Calculated properties

Compound & Space group & System & Theory & Remark & Magnetic moment per atom [Bohr magnetons per atom] & expt. \\
\hline
nickel & - & - & DFT-PBE & - & 0.6 & saturation moment per atom = 0.606 μB (fcc, 0 K) \\
Heusler MnNi2Ge & - & at 5 GPa & SCAN & - & 1.1 & - \\
Ba2LaRuO6 & P-1, #2 & under uniaxial strain of +1% in the [100] direction & WC & - & 0.3 & - \\
Li2MnV3O8 & R3m, #160 & - & DFT-PBE & - & 0.6 & - \\
CoNiO2 & R-3m, #166 & under uniaxial strain of +1.5% in the [0001] direction & DFT-PBE & - & 0.2 & - \\
Cu2F3 & R-3c, #167 & at the lattice parameters of Ag2F3 & DFT-PBEsol & - & 0.2 & - \\
CoPt & Pm-3m, #221 & - & SCAN & - & 1.2 & CoPt (L1_0, P4/mmm): saturation moment per atom = 0.95 μB (sample only partially ordered, neutron diffraction) \\
CoIrNiAl & Pmmm, #47 & - & DFT-PBEsol & - & 0.4 & - \\
Mn3CuAs2 & Pnma, #62 & - & DFT-PBE & - & 1.3 & - \\
Co3PdMn2 & P3m1, #156 & - & DFT-PBE & doubtful: the cell isn't fully relaxed & 1.0 & - \\
copper cobalt tin selenide & Fmm2, #42 & under +1.5% shear between [100] and [010] & DFT (LDA) & - & 0.0 & - \\
HfNb2VO8 & Cmmm & -0.8% uniaxial strain along [001] & DFT (r2SCAN) & - & 0.2 & - \\
MnGa2Al & Fm-3m & on the lattice of MnPt2Al & rSCAN & - & 1.0 & - \\
TaMoIrCo5 & Amm2 & - & DFT-PBE & - & 0.2 & - \\
beta-H2CoO2 & - & (0001)-plane biaxial strain: +0.8% & r2SCAN+rVV10 & - & 0.6 & - \\
HfV4S5Se5 & P3m1 & - & PBE+D3(BJ) & doubtful & 0.2 & - \\
MgCu2-type YFe2 & - & under biaxial strain of -4.5% in the (111) plane, other dimensions fixed & DFT-PBE & - & 0.9 & unstrained YFe2 (Fd-3m): net moment = 0.967 μB/atom (at 4.2 K) \\
HfZrMn2Si2 & P-62m, #189 & - & DFT-PBE & - & 0.6 & - \\
LaCo4Ni3O12 & Im-3 & - & PBE+U & - & 0.6 & - \\
TiNbCo4 & F-43m, #216 & (001)-plane biaxial strain: -0.75% & DFT (LDA) & - & 0.0 & - \\
TiAu & Pm-3m, #221 & at the lattice parameters of TiZn & DFT (r2SCAN) & doubtful & 0.5 & - \\
CoNiB & Fmmm, #69 & - & DFT-PBEsol & - & 0.2 & - \\
Zr2MnB10 & Pbam, #55 & - & DFT-PBE & - & 0.0 & - \\
MnMgSSe & - & isolated sheet, at the lattice parameters of MnFeSSe & DFT (LDA) & - & 1.1 & - \\